PBEsol predicts that LiNa2N3O6 [Imm2] has an average distance d_avg from Li to the 7 nearest atoms of 2.353 Å.
PBEsol gives a neutral Zr-on-Ti antisite in ZrTiN2 [R-3m] (28-atom cell) a D(E) averaged from about 0.4 eV below to about 0.4 eV above EF of 0.381 states/eV per atom.
PET-OMat-S (machine-learned potential) predicts that neutral antisite As on the Ga sublattice (As_Ga) in ordered GaAs0.75P0.25 [P-43m] (32-atom supercell, elemental reference states) has a ΔEf of 1.98 eV.
r²SCAN gives the (11-20) surface plane of InGaY2N4 [R-3m] (6.7 Å thick film) an E_vac − E_VBM of 3.64 eV.
HSE06@PBE gives the (11-20) surface plane of ordered Ga0.5Al0.5P [R3m] (3.9 Å thick film) an E_vac − E_VBM of 6.31 eV.
LDA+U gives 2H-BaMnO3 [P63/mmc] (remark: not the ground state) a maximum local spin moment of 2.946 μ_B. In the lab, it shows an ordered moment of 1.31 μB (for Mn, 1.7 K, neutron powder diffraction).
PW91 predicts that the (0001) surface plane of Ag3Au [P63/mmc] (7.2 Å thick film) (remark: doubtful) has a D(E) averaged from about 0.2 eV below to about 0.2 eV above EF of 0.447 states/eV per atom.
HSE06 predicts that SnRbCsI6 [F-43m] has a calculated E_gap of 0.70 eV.
PBE predicts that HgLiNa [P-6m2] has an a of 4.981 Å and a c of 3.344 Å.
rVV10 predicts that orthorhombic PdS2 [Pbca] has a D(E) averaged from about 0.4 eV below to about 0.4 eV above EF of 0.163 states/eV per atom.
r2SCAN+D3(BJ)-ATM predicts that the (10-11) surface plane of α-bismuth (15.1 Å thick film) has a vacuum work function of 4.35 eV. In the lab, Bi (R-3m) shows a work function of 4.32 eV (mean of literature values).
MACE-MPA-0 (machine-learned potential) gives AlCo3 [Pm-3m] a ΔHf of -0.18 eV/atom.
rev-vdW-DF2 gives a sheet of 2H-MoTe2 [P63/mmc] (3 layers) (remark: doubtful) a hole eff. mass (directional harmonic avg.) of 1.962 m0.
LDA predicts that In at the Zn position (In_Zn) in Al4ZnPd [R-3m] (1 in every 4 substituted) has a D(E) averaged from about 0.4 eV below to about 0.4 eV above EF of 0.310 states/eV per atom.
PBE predicts that Ti2SiGe [Pmmm] has a D(E) averaged from about 0.4 eV below to about 0.4 eV above EF of 0.658 states/eV per atom.
LDA predicts that the (11-20) surface plane of BeGePAs [R3m] (7.6 Å thick film) (remark: doubtful: it includes the strain energy of another functional's geometry) has an E_surf of 0.99 J m⁻².